Simulation summary

r2SCAN+D3(BJ) predicts that a two-dimensional structure of Sb6Se2Te7 (Cm, No. 8) (2 ML) has a calculated lowest direct bandgap of 0.600 eV.
HSE predicts that a BaSnO3(010) slab (C2/c, No. 15) (d_slab = 10.4 Å) has a calculated lowest direct bandgap of 3.053 eV. In the lab, bulk BaSnO3 (cubic perovskite, Pm-3m) shows a smallest direct gap of 3.1 eV (single crystal, optical transmission).
N12 predicts that the (100) surface of β-PbO2 (P42/mnm) (5.0 Å film) has a calculated lowest direct bandgap of 0.989 eV.
HSE gives the (101) surface of BaBiS2F (P4/nmm) (11.8 Å film) a calculated lowest direct bandgap of 0.837 eV.
TPSS predicts that a SnGe2Se2Te(110) slab (Cmc2_1, No. 36) (d_slab = 17.1 Å) has a calculated lowest direct bandgap of 0.935 eV.
r2SCAN+D3(BJ) gives a two-dimensional structure of Mg2SeI2 (R-3m, No. 166) (1-layer) a calculated lowest direct bandgap of 3.790 eV.
HSEsol predicts that a CsSrBr3(11-20) slab (R3c, No. 161) (d_slab = 16.7 Å) has a calculated lowest direct bandgap of 5.264 eV.
HSE12s gives the (101) surface of tetragonal YNbO4 (I41/a) (9.3 Å film) (remark: doubtful: the cells may differ in a second way, such as a distortion that only some of them made, so their differences needn't come from the stated change) a calculated lowest direct bandgap of 5.497 eV. Experimentally, bulk YNbO4 (C2/c) has an optical gap of 4.3 eV (luminescence excitation spectrum).
LDA predicts that the (100) surface of TlGaSe2 (I4/mcm) (11.9 Å film) has a calculated lowest direct bandgap of 0.612 eV.
HSE06@PBE gives a Zn3S2Se(11-20) slab (P3m1, No. 156) (d_slab = 5.8 Å) a calculated lowest direct bandgap of 3.377 eV.
HSE predicts that the (100) surface of LuAgTe2 (P-421m) (3.4 Å film) has a calculated lowest direct bandgap of 1.754 eV.
r²SCAN gives a Ra2Si(111) slab (Fm-3m, No. 225) (d_slab = 9.3 Å) (remark: doubtful: the gap is so narrow that the bands may be crossed or inverted) a calculated lowest direct bandgap of 0.640 eV.
HISS predicts that a corundum-type In2O3(11-20) slab (d_slab = 8.3 Å) has a calculated lowest direct bandgap of 2.922 eV. In the lab, bulk In2O3 (Ia-3) shows a band gap of 2.7 eV.
r2SCAN+D3(BJ) predicts that an ordered Cd0.2Zn0.8Se0.2Te0.8(100) slab (Imm2, No. 44) (d_slab = 6.4 Å) has a calculated lowest direct bandgap of 2.147 eV.
HSEsol predicts that the (100) surface of Tl2HgBr4 (C2/m) (11.8 Å film) has a calculated lowest direct bandgap of 2.773 eV.
HSE gives an ordered Hg0.5Zn0.5S0.5Se0.5(110) slab (P222_1, No. 17) (d_slab = 4.1 Å) a calculated lowest direct bandgap of 2.708 eV.
r2SCAN+D4 gives a Ba2AuN(11-20) slab (R3m, No. 160) (d_slab = 4.0 Å) a calculated lowest direct bandgap of 1.276 eV.
r²SCAN gives the (010) surface of Pb5SnTe6 (C2/m) (20.4 Å film) a calculated lowest direct bandgap of 0.719 eV.
LDA gives the (100) surface of RbAgO2 (Cmcm) (11.6 Å film) a calculated lowest direct bandgap of 0.870 eV.
GGA-PBEsol predicts that the (100) surface of In2GaP2Sb (I-4m2) (4.2 Å film) has a calculated lowest direct bandgap of 0.477 eV.
r²SCAN gives a KAuBr3(100) slab (C2/m, No. 12) (d_slab = 16.2 Å) a calculated lowest direct bandgap of 0.731 eV.
SCAN predicts that RbO4Br (Pnma, No. 62) has a calculated lowest direct bandgap of 4.329 eV.
HISS+SOC gives a sheet of ZrOTe (P4/nmm) (1 layer) a calculated lowest direct bandgap of 1.685 eV and a direction-averaged hole mass m_h (harmonic mean) of 0.261 m0.
HSE predicts that an ordered In0.5Ga0.5S(001) slab (C2/c, No. 15) (d_slab = 11.9 Å) has a calculated lowest direct bandgap of 1.923 eV.